Compound; Space group; Case; Functional; Result; measured
B1 lead monotelluride; -; (001) face, 9.6-Å-thick slab; PBEsol; valence band maximum below the vacuum level 4.54 eV; PbTe (Fm-3m): ionisation energy 5 eV (sum of gap and electron affinity)
D023 TiAl3; I4/mmm; (100) surface, 9.7 Å film; MEAM (force field); surface energy 1.50 J/m²; -
Lu4Se3S; Pm-3m, no. 221; -; PET-OMAD-S (machine-learned potential); formation energy -1.55 eV/atom; -
layered hexagonal aluminium nitride; -; -; r2SCAN+rVV10; calculated lowest direct bandgap 3.760 eV; AlN (F-43m): smallest direct gap 5.93 eV (film, spectroscopic ellipsometry)